DFT results

At the rev-vdW-DF2 level, hexagonal TiMoS₄ (No. 187) (+2% biaxial strain in (0001), no Poisson relaxation) shows an electronic density of states near the Fermi level (within about 0.2 eV) of 0.350 states/eV per atom, an elastic strain energy of 9.999 meV atom⁻¹ and a mean in-plane stress σ∥ (positive = tensile) of 4.457 GPa.

At the SCAN0 level, rhombohedral krypton (No. 166) shows a theoretical smallest valence-to-conduction band gap at the same k-point of 9.784 eV. In the lab, Kr (Fm-3m) shows a band gap of 11.59 eV.